orthorhombic Pd4Co2Si3 in Amm2, #38 by r2SCAN+rVV10 => net magnetic moment μ 0.23 Bohr magnetons per atom
rhombohedral MgCr4Te8 in R-3m, #166 by LDA => net magnetic moment μ 0.84 Bohr magnetons per atom
rhombohedral Li4MnCo3O8 in R-3m, #166, -3% biaxial strain in the (0001) plane, other dimensions held by GGA-PBE => net magnetic moment μ 0.12 Bohr magnetons per atom
cubic PbNi3Ti4O12 in Im-3, #204 by PBE+U => net magnetic moment μ 0.30 Bohr magnetons per atom
Fe2Co3PdNi2 in Pmm2, +2.4% shear strain between [001] and [010] by GGA-PBE => net magnetic moment μ 1.51 Bohr magnetons per atom
orthorhombic lithium cobalt phosphate in Pnma, #62 by PBE+U => net magnetic moment μ 0.00 Bohr magnetons per atom; vs measured: saturation moment per atom = 0.5143 μB (olivine, orthorhombic, along b, pulsed-field magnetization)
orthorhombic SrLa3Ni2O8 in Amm2, #38 by r²SCAN => net magnetic moment μ 0.21 Bohr magnetons per atom
cubic perovskite potassium nickel trifluoride, -0.75% biaxial strain in the (001) plane by r²SCAN (remark: not the ground state) => net magnetic moment μ 0.40 Bohr magnetons per atom